crystal  space group  case  lab value  functional  remark  result
NiCu3 intermetallic  Cmmm  under 3 GPa  Cu0.75Ni0.25 (alloy, Fm-3m) at ambient pressure: band gap 0 eV (metallic, no gap)  DFT-r2SCAN  -  computed band gap 0.00 eV
GeSb2Te4  -  sheet  -  PBE0@PBE  -  computed direct band gap 1.361 eV
CrWB2  Amm2  -1.2% biaxial strain in the (100) plane  -  DFT-PBEsol  -  computed band gap 0.00 eV
manganese cobalt boride MnCoB2  Pmn21  under uniaxial strain of +0.5% in the [100] direction  -  DFT-PBEsol  -  average DOS within approximately ±0.2 eV of the Fermi level 0.514 states/eV per atom; spin polarisation of the electronic states near the Fermi level -47.38 %; maximum atom-resolved spin moment 1.656 Bohr magnetons; ΔE vs. the undeformed cell 0.213 meV atom⁻¹; uniaxial stress (tension positive) 1.825 GPa
CuAu-ordered Ga0.5In0.5P  P-4m2  -  -  GFN1-xTB (tight binding)  -  lowest optical phonon frequency at Γ (imaginary shown as negative) 69.15 cm-1
W2SSe3  -  sheet  -  HSE06@PBE  doubtful  ionization potential (IP) 5.53 eV
GeSi3  R3m  at 1.5 GPa  Si0.75Ge0.25 (diamond-type random alloy, Fd-3m): highest zone-centre phonon 502 cm⁻¹ (film, 300 K, Raman scattering)  optB86b-vdW  without LO-TO splitting  ω_max(Γ) 497 cm-1
ordered Sc0.5Al0.5N  P3m1  -  -  DFT-HSE06  -  computed band gap 4.53 eV
tantalum titanium silicide Ta2TiSi6  C222  -  -  DFT-PBEsol  doubtful: it includes the strain energy of another functional's geometry  E_form -0.62 eV/atom
Ni6SbSe2  I4mm  -  -  MACE-MPA-0 (machine-learned potential)  -  single-crystal elastic constant C44 39.65 GPa
ordered Ga0.75Al0.25Sb  P3m1  -  -  DFT-PBEsol  without LO-TO splitting  ω_max(Γ) 319 cm-1
Ta2WMo2C5  P3m1  +3% biaxial strain in the (0001) plane, other dimensions held  -  vdW-DF-C09  -  average DOS within approximately ±0.2 eV of the Fermi level 0.429 states/eV per atom
BaSb2Te4  -  nanosheet  -  DFT-PBEsol  -  mean NN distance 3.111 angstrom; height difference Δz between the highest and lowest atoms 11.62 angstrom; unit-cell edge length a 4.384 angstrom; average Ba-site bond length (6 nearest neighbors) 3.394 angstrom
titanium digermanide  I4/mmm  -  TiGe2 (Fddd): volume 15.97 Å³/atom (diffraction)  DFT-PBEsol  -  volume per atom 15.7 Å^3/atom
FeCo intermetallic  R-3m  constrained to the IrCo lattice  -  DFT-PBEsol  -  mean NN distance 2.566 angstrom; average Fe-site bond length (12 nearest neighbors) 2.599 angstrom
GePtS2Se2  P3m1  -  -  optB88-vdW  -  average DOS within approximately ±0.4 eV of the Fermi level 0.190 states/eV per atom